DFT results

crystal  space group  system  lab value  method  remark  result
Sr2PdH4  I4/mmm  -  -  vdW-DF-cx  -  cell volume per atom 15 Å3/atom
Pd$_4$CuIn$_5$  P3m1  (0001)-plane biaxial strain: -2%  -  GGA-PBEsol  -  cell volume per atom 18 Å3/atom
YPdSb$_2$  P4/nmm  -  -  HSE06  -  N(E) within ~0.4 eV of E$_F$ 0.437 states/eV per atom
Ga3Al2P4Sb  Imm2  -  -  HSE06  -  first-shell Ga bond distance (max.) 2.577 angstrom
Mg$_2$SnS$_4$  I$\bar{4}$2m  -  -  BLYP+D3(BJ)  -  orientationally averaged effective hole mass (harmonic average) 0.820 m₀; Voigt–Reuss–Hill shear modulus 15.09 GPa; Hill-averaged Young's modulus 39.56 GPa; C$_{11}$ 42.24 GPa; C$_{12}$ 25.50 GPa
UPt  Cmcm  (001)-plane biaxial strain: +2.4%  -  WC  doubtful: a label or description may not fit the structure that was computed  largest atomic spin magnetic moment 0.887 Bohr magnetons
RuPd$_8$  I4/mmm  -  -  r2SCAN+D3(BJ)-ATM  -  net spin moment 0.6 Bohr magnetons per atom
KInSe2  R-3m  on the lattice of AgInSe2  KInSe2 (C2/c): optical gap 2.71 eV (at an unstated temperature, from a Tauc plot of absorption, on a film)  HSE06  -  computed energy band gap 2.7 eV